DFT results

| Crystal | Space group | System | Functional | Result | observed |
|---|---|---|---|---|---|
| BaLa2MgS5 | I4/mcm | - | DFT (PBEsol) | calculated minimum vertical band gap 1.250 eV | - |
| trigonal Cd₃Zn₅S₄Se₄ | P3m1 | - | r2SCAN0 | calculated minimum vertical band gap 2.715 eV | - |
| orthorhombic Sc₂NbSbO₈ | Cmmm | - | DD-r2SCANH | calculated minimum vertical band gap 3.595 eV | - |
| tetragonal Sr₂OTe | P4/nmm | - | DD-r2SCANH | calculated minimum vertical band gap 3.414 eV | - |
| xenotime-type lutetium(III) phosphate | - | - | vdW-DF-C09 | calculated minimum vertical band gap 5.951 eV | band gap = 8.27 eV (approximate) |
| cubic Li₃BiO₄ | I-43m | on the lattice of Li3NbO4 | evGW0@r2SCAN | calculated minimum vertical band gap 4.178 eV | - |
| beta-InSe | P63/mmc | +2.4% shear strain between [1-100] and [11-20] | DFT-LDA | calculated minimum vertical band gap 0.267 eV | unstrained InSe (P63/mmc): band gap = 1.27 eV (300 K, optical absorption) |
| monoclinic PbHfSiO₅ | C2/c | - | MS2 | calculated minimum vertical band gap 3.721 eV | - |
| LuF3 | Pm-3m | +2.4% uniaxial strain along [001], other dimensions held | HSE06@PBE | calculated minimum vertical band gap 9.514 eV | - |
| Pb3ZnS4 | P-43m | - | HSEsol | calculated minimum vertical band gap 1.802 eV; median photon energy of the optical transitions 4.925 eV | - |
| kesterite-type copper zinc tin sulphide | - | -2.4% uniaxial strain along [110] | revM06 | calculated minimum vertical band gap 3.171 eV | - |
| rhombohedral Pb₃SnMgTe₅ | R3m | -3% uniaxial strain along [11-20] | DFT-LDA | calculated minimum vertical band gap 0.793 eV | - |
| monoclinic CH₇N₇O₄ | Pc | - | HSE06+D3(BJ) | calculated minimum vertical band gap 4.169 eV | - |
| TiRuAl2 | F-43m | +2.25% biaxial strain in the (111) plane, other dimensions held | QSGW | calculated minimum vertical band gap 0.715 eV | - |
| orthorhombic barium magnesium tetrafluoride | Cmcm | - | rev-vdW-DF2 | calculated minimum vertical band gap 7.265 eV | BaMgF4 (Cmc21): optical gap = 9.5 eV (absorption onset from transmission and excitation spectra) |
| ZrO2 | Pca21 | +3% biaxial strain in the (010) plane | r2SCANh | calculated minimum vertical band gap 5.454 eV | unstrained ZrO2 (monoclinic, P21/c): smallest direct gap = 5.3 eV (electron energy loss spectroscopy) |